First-principles data

r2SCAN+rVV10 predicts that the (011) face of Ga5Ba3KSe10Cl2 (P1) has an E_surf of 0.48 J m-2. r²SCAN predicts that Sc7Pt2S2 (Imm2) has a cell volume per atom of 19.7 Å3/atom. r²SCAN predicts that intermetallic Fe4Co (I4/m) has a calculated bandgap energy of 0.00 eV. r2SCAN+rVV10 gives Cs2SiF6 (Fm-3m) a smallest energy separation to the next band among states near the valence band maximum of 0.00 eV, a magnitude of the exchange splitting of the valence band edge of 0.00 eV and a separation ΔE between the top valence band and the next lower band at the hole band edge of 0.00 eV. HSE gives lanthanum gold antimonide (La3Au3Sb4) (I-43d) a calculated minimum vertical gap between the valence and conduction bands of 1.04 eV and a calculated electronic band gap E_g with SOC included of 0.76 eV. In the lab, La3Au3Sb4 (I-43d) shows a smallest direct gap of 0.7 eV (polycrystal, optical reflectivity) and a band gap of 0.15 eV (polycrystal, optical reflectivity). an optimally tuned hybrid (PBE-based) predicts that Ca2Sn3O8 (C2/m) has a tuned short-range Fock exchange fraction α of 26.5 % and a second central moment of the Wannier function used in the tuning procedure of 0.97 Å². r²SCAN gives the (210) surface of Sc2Ir5ZnB2 (P4/mbm) an E_surf of 2.49 J m-2. GGA-PBEsol predicts that the (210) surface of ReSi (P213) has a work function φ of 4.89 eV. r²SCAN predicts that La2SiN3 (Cmce) has a formation energy of -1.51 eV/atom. r²SCAN gives the (10-10) face of intermetallic YPt2In (P6_3/mmc) a work function φ of 3.95 eV. HSE06+D3 gives InTeO3F (P2_1/c) a calculated minimum vertical gap between the valence and conduction bands of 5.00 eV, a calculated electronic band gap E_g with SOC included of 4.83 eV, a crystal density of 6.02 g/cc and an energy above the lowest-energy combination of other phases of -11 meV atom⁻¹. r2SCAN+rVV10 predicts that copper ruthenium oxide (CuRuO4) (Pnc2) has a crystal density of 6.40 g/cc, an energy above the lowest-energy combination of other phases of 30 meV atom⁻¹, a crystal binding energy relative to isolated atoms of 4.60 eV/atom and a DOS(E_F) of 0.17 per eV per atom. r²SCAN gives intermetallic Sr12CaAu7 (R-3) a cell volume per atom of 40.2 Å3/atom. r²SCAN gives Ca2Co12Si7 (P-6) a formation energy of -0.35 eV/atom. r²SCAN gives the (130) face of hafnium aluminum carbide (Hf3AlC) (Cmcm) a work function φ of 3.96 eV. r2SCAN+rVV10 predicts that CsHg2Pb4 (Cmmm) has a net magnetization of 0.00 μB/atom. r²SCAN gives the (100) surface of Ga26SbN27 (Fm-3m) a work function φ of 2.99 eV. r2SCAN+rVV10 predicts that the (10-14) face of thallium bismuth telluride (TlBi2Te4) (R-3m) has an E_surf of 0.32 J m-2. r²SCAN gives barium holmium chloride (Ba2HoCl7) (P2_1/c) a shear modulus of elasticity of 15 GPa and a Young's modulus of elasticity of 39 GPa. RPBE predicts that the (001) face of titanium aluminum silicide (Ti2AlSi3) (Amm2) (remark: on the second side of (001), next to Si and Ti) has a DFT-RPBE N2 dissociation barrier relative to the adsorbed molecule of 1.80 eV, a RPBE activation energy for N2 dissociation from the gas phase of 1.57 eV, an E_ads(dissociated N2, adjacent fragments, RPBE) of -0.29 eV and an E_TS for N2 dissociation in RPBE of 1.571 eV. GGA-PBEsol gives intermetallic Lu2Ni2Al (Immm) a crystal density of 9.58 g/cc and a DOS(E_F) of 0.58 per eV per atom. r²SCAN predicts that TlAsO3 (R-3) has a shear modulus of elasticity of 23 GPa and a Young's modulus of elasticity of 55 GPa. RPBE predicts that the (114) surface of Mn3Co4Al (I4/mmm) has a RPBE adsorption energy of O of -0.914 eV. GGA-PBEsol gives Ti4CN (Imma) a net magnetization of 0.00 μB/atom. r²SCAN predicts that calcium gallium ruthenium oxide (Ca7GaRu16O48) (P-31m) has a crystal density of 5.13 g/cc, an energy above the lowest-energy combination of other phases of 34 meV atom⁻¹, a crystal binding energy relative to isolated atoms of 5.12 eV/atom and a DOS(E_F) of 0.16 per eV per atom. r2SCAN+U predicts that Mn15SnO4F24 (Cm) has a bulk modulus B of 103 GPa. r2SCAN+rVV10 gives In2SbTe (I4_1/amd) a crystal density of 6.98 g/cc, an energy above the lowest-energy combination of other phases of 61 meV atom⁻¹, a crystal binding energy relative to isolated atoms of 2.91 eV/atom and a DOS(E_F) of 0.26 per eV per atom. r²SCAN gives the (015) face of intermetallic Ir2Pd (Immm) an E_surf of 2.23 J m-2. r²SCAN predicts that the (1-10) face of lutetium manganese aluminum oxide (Lu17MnAl6O36) (P1) (remark: may be polar) has an E_surf of 1.66 J m-2. an optimally tuned hybrid with spin-orbit coupling gives beta-GaN a calculated bandgap energy of 3.31 eV. In the lab, it shows a band gap of 3.3 eV (zincblende, 0 K). HSE gives barium iridium oxide (Ba2Ir3O8) (C2/m) a calculated minimum vertical gap between the valence and conduction bands of 1.39 eV. r2SCAN+rVV10 gives thallium mercury tantalum telluride (Tl16Hg7TaTe16) (P1) a largest local moment of 0.39 μB, a μ_0M of 0.00 T and an energetic preference for ferromagnetism over the lowest-lying alternative ordering of -11 meV per magnetic atom.